Computed values

PbI2, 2D sheet, under an in-plane biaxial strain of +2% by DFT-PBEsol → computed smallest direct gap 2.765 eV
YN in P63/mmc by DFT-PBEsol → computed smallest direct gap 0.860 eV; vs observed: YN (Fm-3m): smallest direct gap 1.45 eV (powder, optical absorption edge)
GaB2N2Sb in Cm by HSE06@PBE → computed smallest direct gap 0.500 eV
InTaCl8 in P2 by DFT-PBEsol → computed smallest direct gap 2.519 eV
ordered Hf0.5Ti0.5O2 in F-43m by DFT (LDA) → computed smallest direct gap 4.068 eV
PbCd3Se4 in Cm by PW91 → computed smallest direct gap 1.663 eV
double perovskite Ba2YNbO6, -0.5% (111) biaxial strain by DFT-r2SCAN → computed smallest direct gap 3.528 eV; vs observed: unstrained Ba2YNbO6 (Fm-3m): band gap 3.8 eV (powder, diffuse reflectance)
W2HfS3Se3, 2D sheet by HSE03 → computed smallest direct gap 0.784 eV
ordered Ga0.75Al0.25N in Pm, -1.5% (001) biaxial strain by GW (G0W0@PBE) → computed smallest direct gap 3.821 eV; vs observed: Ga0.75Al0.25N (alloy, P63mc): band gap 3.95 eV (film, 106 nm, 300 K, spectroscopic ellipsometry)
HfZrO4 in P-4m2 by LAK → computed smallest direct gap 5.076 eV
SiZrO4 in I-4m2, -3.6% (001) biaxial strain by PBE0@PBE → computed smallest direct gap 5.753 eV
Ca2SbPO6 in Fm-3m, P = 8 GPa by DFT-PBE → computed smallest direct gap 3.176 eV
ordered Ga0.5Al1.5O3 in R3 by DFT-PBEsol → computed smallest direct gap 4.862 eV; vs observed: Ga0.5Al1.5O3 (alloy, R-3c): band gap 7.88 eV (film, XPS energy-loss onset)
PbSnAs2 in R3m, -1.6% (0001) biaxial strain by PBE+D3(BJ) (remark: doubtful: the gap is so narrow that the bands may be crossed or inverted) → computed smallest direct gap 0.382 eV
PbZrO2Se in P4mm, +1% (100) biaxial strain by DFT (LDA) → computed smallest direct gap 2.199 eV
NaMgSb in P4/nmm by LDA (VWN) → computed smallest direct gap 1.091 eV
Sc2CS in P3m1 by DFT-PBE → computed smallest direct gap 1.347 eV
InNbS4 in Cmmm by PBE0 → computed smallest direct gap 0.442 eV
Ag2CO3 in C2/m by GLLB-SC → computed smallest direct gap 1.642 eV
ScTaO4 in C2/c by DFT-PBE → computed smallest direct gap 3.782 eV
ordered PbS0.5Se0.25Te0.25 in P2/m, -1% (001) biaxial strain by DFT-HSE06 → computed smallest direct gap 0.521 eV
PbCd5S2Se4 in Cm, +1.5% [010] uniaxial strain by PBE0 → computed smallest direct gap 2.859 eV
α-BiB3O6 by DFT-PBE → computed smallest direct gap 4.253 eV
LiSi2N3 in Cmc21 by HSEsol → computed smallest direct gap 6.958 eV